With GFN1-xTB (tight binding), we obtain for In5PAs4 in Cm, monoclinic a volume of 27.8 Å³ per atom.
Calculations on YIn2N3 in Immm, orthorhombic with GGA-PBE yield a volume of 13.6 Å³ per atom.
With PBE+D3(BJ), we obtain for ZrPbTe4 in Cmc2_1, orthorhombic a volume of 31.0 Å³ per atom.
With r²SCAN, we obtain for TaVWN3 in Amm2, orthorhombic (-1.2% uniaxial strain along [001]) a volume of 9.8 Å³ per atom.
Calculations on Ba2SrTi3O9 in Pmm2, orthorhombic (-0.5% uniaxial strain along [100]) with SevenNet-l3i5+D3(BJ) (machine-learned potential) yield a volume of 12.7 Å³ per atom.
With r²SCAN+rVV10, we obtain for Re2O4Cl5 in P1 (-0.75% biaxial strain in the (001) plane) a volume of 21.1 Å³ per atom. In the lab, unstrained Re2O4Cl5 (P1) shows a volume of 22.82 Å³/atom (diffraction).
With PET-OMat-S (machine-learned potential), we obtain for TaWN2 in P3m1 (-2% uniaxial strain along [0001]) a volume of 12.5 Å³ per atom.
Calculations on GaAlSb2 in Pmc21 with r²SCAN yield a volume of 29.2 Å³ per atom.